Calculated properties

According to Stillinger-Weber (force field), Cd₈SeTe₇ [Pmm2] (remark: without LO-TO splitting) has a maximum zone-center phonon frequency (no LO-TO splitting) of 230 cm⁻¹.

According to PET-OMat-S (machine-learned potential), RbK5P2 [P3m1] (remark: without LO-TO splitting) has a maximum zone-center phonon frequency (no LO-TO splitting) of 157 cm⁻¹.

According to vdW-DF3-opt2, carbon dioxide [Pbcn] (remark: without LO-TO splitting) has a maximum zone-center phonon frequency (no LO-TO splitting) of 2400 cm⁻¹. Experiment gives CO2 (alpha-CO2 (cubic), Pa-3) a highest zone-centre phonon of 2344 cm⁻¹ (film, 65 K, infrared transmission spectroscopy).

According to PET-OMAD-S+D3(BJ) (machine-learned potential), C7H13Cl2N [P212121] (at 0.5 GPa) (remark: without LO-TO splitting) has a maximum zone-center phonon frequency (no LO-TO splitting) of 3046 cm⁻¹.

According to MACE-MPA-0 (machine-learned potential), FeCoNi4 [C2/m] (remark: without LO-TO splitting) has a maximum zone-center phonon frequency (no LO-TO splitting) of 248 cm⁻¹.

According to GGA-PBEsol, intermetallic FeCo₂Pb [Fm-3m] (remark: without LO-TO splitting) has a maximum zone-center phonon frequency (no LO-TO splitting) of 203 cm⁻¹.

According to r2SCAN+D3(BJ), the hafnium tin selenide HfSnSe₄ [P-3m1] (+1% biaxial strain in the (0001) plane) (remark: without LO-TO splitting) has a maximum zone-center phonon frequency (no LO-TO splitting) of 259 cm⁻¹.

At the PET-OMat-S (machine-learned potential) level, LaPRhSi [P4/nmm] (remark: without LO-TO splitting) shows a maximum zone-center phonon frequency (no LO-TO splitting) of 485 cm⁻¹.

According to MACE-MPA-0 (machine-learned potential), the magnesium copper phosphide MgCu₄P₂ [P4₂/mnm] (remark: without LO-TO splitting) has a maximum zone-center phonon frequency (no LO-TO splitting) of 340 cm⁻¹.

At the PET-OMat-S (machine-learned potential) level, intermetallic Co₂Pt₄Ni₃ [C2/m] (remark: without LO-TO splitting) shows a maximum zone-center phonon frequency (no LO-TO splitting) of 257 cm⁻¹.

At the PET-OMAD-S+D3(BJ) (machine-learned potential) level, C₈H₆IN [P-1] (remark: without LO-TO splitting) shows a maximum zone-center phonon frequency (no LO-TO splitting) of 3110 cm⁻¹.

At the PET-OMat-S (machine-learned potential) level, IrAlF6 [R-3] (remark: without LO-TO splitting) shows a maximum zone-center phonon frequency (no LO-TO splitting) of 641 cm⁻¹.

At the PET-OMat-S (machine-learned potential) level, the vanadium manganese carbide V₂Mn₂C₃ [C2/m] (remark: without LO-TO splitting) shows a maximum zone-center phonon frequency (no LO-TO splitting) of 736 cm⁻¹.

At the MACE-MPA-0 (machine-learned potential) level, Ca₃NSb₂Sc [Immm] (remark: without LO-TO splitting) shows a maximum zone-center phonon frequency (no LO-TO splitting) of 391 cm⁻¹.

At the EAM (force field) level, intermetallic NiAu₄Cu₃ [Pmmm] (remark: doubtful: it relaxed to a cell whose proportions differ from the given one's by over 8%; without LO-TO splitting) shows a maximum zone-center phonon frequency (no LO-TO splitting) of 200 cm⁻¹.

According to PET-MAD-S 1.6 (machine-learned potential), Ba2CaMgCd2N2As2 [Cm] (remark: without LO-TO splitting) has a maximum zone-center phonon frequency (no LO-TO splitting) of 478 cm⁻¹.

According to PET-OMAD-S+D3(BJ) (machine-learned potential), Ag₂GeHgSSe₃ [Cm] (remark: without LO-TO splitting) has a maximum zone-center phonon frequency (no LO-TO splitting) of 359 cm⁻¹.

According to GGA-PBEsol, the lanthanum rhodium thallium silicide LaRhTl₄Si₂ [P4/mmm] (remark: without LO-TO splitting) has a maximum zone-center phonon frequency (no LO-TO splitting) of 472 cm⁻¹.

According to SevenNet-l3i5 (machine-learned potential), B4P3As [Amm2] (remark: without LO-TO splitting) has a maximum zone-center phonon frequency (no LO-TO splitting) of 681 cm⁻¹.

According to MACE-MPA-0 (machine-learned potential), intermetallic PtCo₃Al₄ [P4/mmm] (remark: without LO-TO splitting) has a maximum zone-center phonon frequency (no LO-TO splitting) of 363 cm⁻¹.

According to GGA-PBEsol, intermetallic SrAg₃ [Pnma] (remark: without LO-TO splitting) has a maximum zone-center phonon frequency (no LO-TO splitting) of 170 cm⁻¹.

According to MACE-MPA-0 (machine-learned potential), the lead tin zirconium oxide Pb₂SnZr₃O₉ [Cmmm] (remark: without LO-TO splitting) has a maximum zone-center phonon frequency (no LO-TO splitting) of 767 cm⁻¹.

At the SevenNet-l3i5+D3(BJ) (machine-learned potential) level, TeP2O6F2 [P-3] (remark: without LO-TO splitting) shows a maximum zone-center phonon frequency (no LO-TO splitting) of 999 cm⁻¹.

According to LDA, intermetallic Ag₃In₂ [P-3m1] (remark: without LO-TO splitting) has a maximum zone-center phonon frequency (no LO-TO splitting) of 184 cm⁻¹.

According to rVV10, As₄C₂O₄Se₃ [C2/c] (remark: without LO-TO splitting) has a maximum zone-center phonon frequency (no LO-TO splitting) of 1428 cm⁻¹.

According to LDA, intermetallic LiNi₂ [Fd-3m] (remark: without LO-TO splitting) has a maximum zone-center phonon frequency (no LO-TO splitting) of 436 cm⁻¹.

According to MACE-MPA-0 (machine-learned potential), intermetallic Mn₃CoAl₄ [P4/mmm] (remark: without LO-TO splitting) has a maximum zone-center phonon frequency (no LO-TO splitting) of 320 cm⁻¹.

According to GGA-PBEsol, the gallium palladium telluride GaPd₆Te [P4/mmm] (remark: without LO-TO splitting) has a maximum zone-center phonon frequency (no LO-TO splitting) of 214 cm⁻¹.

According to PET-OMat-S (machine-learned potential), GeS₄Sb₂ [I-4m2] (remark: without LO-TO splitting) has a maximum zone-center phonon frequency (no LO-TO splitting) of 221 cm⁻¹.

At the r²SCAN level, Eu₂FH₃ [P-3m1] (remark: without LO-TO splitting) shows a maximum zone-center phonon frequency (no LO-TO splitting) of 1177 cm⁻¹.

According to rVV10, C₁₈H₁₀O₄ [P-1] (remark: without LO-TO splitting) has a maximum zone-center phonon frequency (no LO-TO splitting) of 3120 cm⁻¹.

At the r²SCAN level, intermetallic Nb₃Ru₄Al [R-3m] (remark: without LO-TO splitting) shows a maximum zone-center phonon frequency (no LO-TO splitting) of 316 cm⁻¹.